Calculated properties

We ran PET-MAD-S 1.6 (machine-learned potential) on TaVS5 (space group C2/m) and found that its volume per atom is 27.7 Å³/atom.
When cubic F6HgMnRb2 (space group Fm-3m) is calculated with DFT (PBEsol), the volume per atom is 16.7 Å³/atom.
We ran r2SCAN meta-GGA on B2 NiTi and found that its volume per atom is 13.4 Å³/atom. Experiment gives NiTi (P21/m) a volume of 13.70 Å³/atom (diffraction).
We ran r2SCAN meta-GGA on trigonal As3In6PSb2 (space group P3m1) and found that its volume per atom is 24.3 Å³/atom.
When trigonal Co8Mo2NbTi (space group P3m1) is calculated with DFT (PBEsol), the volume per atom is 11.8 Å³/atom.
We ran rigid-ion Morse (force field) on SnSiO4 (space group Cmmm) and found that its volume per atom is 10.1 Å³/atom.
When trigonal HfN3TiZr (space group P3m1) ([0001] axis strained uniaxially by +1%) is calculated with DFT (PBEsol), the volume per atom is 10.9 Å³/atom.
We ran GFN1-xTB (tight binding) on monoclinic AlGa2In3P6 (space group Cm) and found that its volume per atom is 23.9 Å³/atom.
We ran DFT (PBEsol) on tetragonal B12SiSr (space group P4/mmm) and found that its volume per atom is 10.2 Å³/atom.
When tetragonal Al2Ga (space group I4/mmm) (at 2.5 GPa) is calculated with DFT (PBE), the volume per atom is 16.4 Å³/atom.
We ran rigid-ion Morse (force field) on cubic Mg3O4Zn (space group Pm-3m) (+1% (001) biaxial strain) and found that its volume per atom is 9.5 Å³/atom.
We ran EAM (force field) on Cu2CoAl (space group P-3m1) and found that its volume per atom is 12.6 Å³/atom.
When B2 AlRu (space group Pm-3m) is calculated with DFT (PBEsol), the volume per atom is 13.2 Å³/atom. In the lab, it shows a volume of 13.39 Å³/atom (diffraction).
We ran DFT (PBE) on Ga3As2P (space group I-4m2) and found that its volume per atom is 22.7 Å³/atom.
When hexagonal CGe (space group P63/mmc) (at 1 GPa) is calculated with r²SCAN+D3(BJ), the volume per atom is 15.7 Å³/atom.
We ran DFT (PBEsol) on trigonal Co2N3 (space group P-3m1) and found that its volume per atom is 8.1 Å³/atom.
We ran DFT (PBEsol) on ZrMoN2 (space group P-6m2) and found that its volume per atom is 10.9 Å³/atom.
We ran DFT (PBEsol) on orthorhombic Na2NbO6Ta (space group Pmm2) (at 9 GPa) and found that its volume per atom is 11.8 Å³/atom.
We ran PBE+D3(BJ) on MgSiO3 (space group R3c) (-1.6% uniaxial strain along [1-100]) and found that its volume per atom is 8.5 Å³/atom. Measurements on unstrained MgSiO3 (Pbca) find a volume of 10.43 Å³/atom (diffraction).
When WMoTe4 (space group P-6m2) is calculated with PET-OMat-S+D3(BJ) (machine-learned potential), the volume per atom is 24.3 Å³/atom.
We ran DFT (PBEsol) on rhombohedral Co4GaMn2Sn (space group R-3m) and found that its volume per atom is 12.0 Å³/atom.
We ran PET-OMat-S (machine-learned potential) on LaRh3 (space group R-3m) (-1% uniaxial strain along [11-20]) and found that its volume per atom is 18.4 Å³/atom. In the lab, unstrained LaRh3 (R-3m) shows a volume of 18.06 Å³/atom (diffraction).
When orthorhombic GeO8Si2Sn (space group Immm) (at 12 GPa) is calculated with DFT (PBEsol), the volume per atom is 8.9 Å³/atom.
We ran DFT (PBEsol) on rhombohedral LiNbO3 (space group R3c) (-0.5% (10-10) biaxial strain) and found that its volume per atom is 10.4 Å³/atom. In experiments on unstrained LiNbO3 (R3c), the volume is 10.55 Å³/atom (diffraction).